Calculated properties

DFT (PBE) gives SnGeO3 (No. 8) a mean atomic volume of 15.1 Å3/atom.

r2SCAN meta-GGA gives Mn6O (No. 162) (+1% strain applied along the [0001] axis) a mean atomic volume of 9.9 Å3/atom.

DFT (PBE) gives cubic gallium(III) antimonide a mean atomic volume of 30.0 Å3/atom.

PET-OMat-S (machine-learned potential) gives FePtAuNi (No. 47) (pressure: 2 GPa) a mean atomic volume of 14.1 Å3/atom.

r2SCAN meta-GGA gives B4P2AsSb (No. 25) (+2% strain applied along the [001] axis) a mean atomic volume of 13.8 Å3/atom.

SevenNet-l3i5 (machine-learned potential) gives PbCdS2 (No. 160) a mean atomic volume of 30.9 Å3/atom.

DFT (PBEsol) gives Cr3WMo2N6 (No. 8) (-3% strain applied along the [010] axis) a mean atomic volume of 8.8 Å3/atom.

SevenNet-l3i5 (machine-learned potential) gives Al3BP4 (No. 160) a mean atomic volume of 18.5 Å3/atom.

DFT (PBEsol) predicts that Pb3GeSn2 (No. 156) has a mean atomic volume of 36.5 Å3/atom.

optB88-vdW gives Zn5Hg2SeTe6 (Imm2) a mean atomic volume of 30.9 Å3/atom.

SevenNet-l3i5 (machine-learned potential) gives PbGe (No. 186) a mean atomic volume of 33.4 Å3/atom.

rigid-ion Morse (force field) gives SnSi3O8 (No. 5) (biaxial ε_∥ = +2%, (001) plane) a mean atomic volume of 15.5 Å3/atom.

r2SCAN meta-GGA predicts that Sr2TiSnO6 (No. 123) (pressure: 4 GPa) has a mean atomic volume of 12.5 Å3/atom.

r2SCAN meta-GGA gives perovskite calcium manganese oxide (No. 62) (spins antiparallel between neighbouring (110) planes) a mean atomic volume of 10.3 Å3/atom.

DFT (PBE) predicts that TiTaCSi (No. 160) has a mean atomic volume of 13.7 Å3/atom.

DFT (PBEsol) gives HfTiN2 (No. 123) a mean atomic volume of 10.5 Å3/atom.

DFT (PBEsol) gives AgAlS2 (silver aluminum disulfide) (No. 6) a mean atomic volume of 19.1 Å3/atom. When AgAlS2 (P3m1) is measured, the volume is 18.14 Å³/atom (diffraction).

DFT (PBEsol) predicts that AlCu (No. 221) has a mean atomic volume of 13.0 Å3/atom. When AlCu (C2/m) is measured, the volume is 14.03 Å³/atom (diffraction).

PW91 predicts that Ba2BiNbO6 (No. 123) (pressure: 4 GPa) has a mean atomic volume of 15.9 Å3/atom.

rev-vdW-DF2 gives Sn2ZnO3 (No. 129) a mean atomic volume of 17.3 Å3/atom.

rev-vdW-DF2 predicts that Ge2C3 (No. 160) (biaxial ε_∥ = -2.25%, (0001) plane) has a mean atomic volume of 10.7 Å3/atom.

DFT-LDA gives HfTi3Si4 (No. 47) (pressure: 5 GPa) a mean atomic volume of 14.1 Å3/atom.

DFT (PBEsol) predicts that Hf3Ti5Si8 (No. 25) (pressure: 10 GPa) has a mean atomic volume of 14.3 Å3/atom.

PET-OMAD-S (machine-learned potential) predicts that Cd2SeTe (R-3m) has a mean atomic volume of 24.6 Å3/atom.

PBE+U gives Hg2GaAlO4 (No. 164) a mean atomic volume of 13.2 Å3/atom.

DFT (PBE) predicts that Li2VS2 (P-4m2) has a mean atomic volume of 18.6 Å3/atom.

DFT (PBE) predicts that BaTi3O6 (No. 123) has a mean atomic volume of 12.2 Å3/atom.

DFT (PBE) predicts that MgCu2-type ScAl2 has a mean atomic volume of 18.2 Å3/atom.

MACE-MPA-0 (machine-learned potential) predicts that VPtNi (No. 47) has a mean atomic volume of 13.2 Å3/atom.

DFT (PBE) gives CdPbSSe (No. 160) (biaxial ε_∥ = +1.6%, (0001) plane) a mean atomic volume of 25.5 Å3/atom.

MACE-MPA-0+D3(BJ) (machine-learned potential) gives orthorhombic barium dichloride a mean atomic volume of 29.5 Å3/atom. Measurements on it find a volume of 29.24 Å³/atom (diffraction).

PET-MAD-S 1.6 (machine-learned potential) predicts that SnGe2N4 (No. 160) (biaxial ε_∥ = +2.4%, (0001) plane) has a mean atomic volume of 11.4 Å3/atom.